First-principles data

Compound; Space group; System; Functional; Remark; Result; experimental value
Ge1 Si1 Ta1 Ti1; Pmm2; -; DFT-PBEsol; -; "lattice constant a 3.516 Å; lattice constant b 7.612 Å; lattice constant c 4.632 Å; density 8.826 g/cm³; mean distance to the nearest neighbour 2.582 Å; shortest distance from Ta to its first shell of neighbours 2.564 Å"; -
Al2 Bi1 La1 O6; P4/mmm; -; DFT (LDA); -; "lattice constant a 3.736 Å; lattice constant c 7.461 Å; density 7.938 g/cm³; mean distance to the nearest neighbour 2.019 Å"; -
Co1 Ni2 Si6; Immm; -; DFT-PBEsol; -; "lattice constant a 3.779 Å; lattice constant b 5.350 Å; lattice constant c 11.32 Å; density 5.005 g/cm³; mean distance to the nearest neighbour 2.302 Å; shortest distance from Si to its first shell of neighbours 2.295 Å"; -
selenium; P3₁21; (0001)-plane biaxial strain: +2.4%; PBE+D3(BJ); -; "lattice constant a 4.139 Å; lattice constant c 5.068 Å; density 5.231 g/cm³; mean distance to the nearest neighbour 2.433 Å; shortest distance from Se to its first shell of neighbours 2.433 Å; longest distance from Se to its first shell of neighbours 2.433 Å"; "unstrained Se (grey, P3121): density 4.82 g/cm³ (293 K); unstrained Se (metallic, hexagonal A8, P3121): a = 4.364, c = 4.959 Å (298 K)"
Cd2Sc2InGaO8; C2/m; -3% biaxial strain in the (010) plane; DFT-PBE; -; "lattice constant a 10.66 Å; lattice constant b 6.602 Å; lattice constant c 6.207 Å; density 5.770 g/cm³; mean distance to the nearest neighbour 2.087 Å; shortest distance from O to its first shell of neighbours 2.032 Å"; -
Pt1 Se4 Zr1; P2/c; (100)-plane biaxial strain: -0.5%; PBE+D3(BJ); -; "lattice constant a 5.952 Å; lattice constant b 7.102 Å; lattice constant c 6.364 Å; density 7.439 g/cm³; mean distance to the nearest neighbour 2.567 Å; shortest distance from Pt to its first shell of neighbours 2.525 Å"; -
N2 Nb1 Zr1; P4/mmm; (001)-plane biaxial strain: -1.5%; DFT-PBEsol; -; "lattice constant a 3.104 Å; lattice constant c 4.482 Å; density 8.157 g/cm³; mean distance to the nearest neighbour 2.195 Å; shortest distance from Nb to its first shell of neighbours 2.195 Å; longest distance from Nb to its first shell of neighbours 2.241 Å"; -
Cr1 Mo3 N4; P2/m; (001)-plane biaxial strain: +3%; DFT-PBEsol; doubtful; "lattice constant a 4.989 Å; lattice constant b 2.888 Å; lattice constant c 5.426 Å; density 8.410 g/cm³; mean distance to the nearest neighbour 2.120 Å; shortest distance from Mo to its first shell of neighbours 2.131 Å"; -
B4 magnesia; -; external pressure of 3 GPa; DFT-PBEsol; -; "lattice constant a 3.465 Å; lattice constant c 4.162 Å; density 3.093 g/cm³; mean distance to the nearest neighbour 2.001 Å; shortest distance from O to its first shell of neighbours 2.001 Å; longest distance from O to its first shell of neighbours 2.081 Å"; MgO (periclase, Fm-3m) at ambient pressure: density 3.58 g/cm³ (298 K)
Hf2RuNiSi2; R-3m; -; DFT (LDA); -; "lattice constant a 3.925 Å; lattice constant c 22.39 Å; density 9.554 g/cm³; mean distance to the nearest neighbour 2.483 Å; shortest distance from Ni to its first shell of neighbours 2.413 Å; longest distance from Ni to its first shell of neighbours 2.556 Å"; -
alpha-cadmium sulphate; -; -; DFT-PBEsol; -; "lattice constant a 6.519 Å; lattice constant b 4.737 Å; lattice constant c 4.768 Å; density 4.702 g/cm³; mean distance to the nearest neighbour 1.612 Å"; a = 6.558, b = 4.698, c = 4.719 Å (diffraction, on the paper's own axes), density 4.691 g/cm³ (given as specific gravity)
Y2TaNbO8; C2; -1% biaxial strain in the (001) plane; DFT-PBEsol; -; "lattice constant a 6.890 Å; lattice constant b 10.79 Å; lattice constant c 5.047 Å; density 6.717 g/cm³; mean distance to the nearest neighbour 1.959 Å; shortest distance from Y to its first shell of neighbours 2.270 Å"; -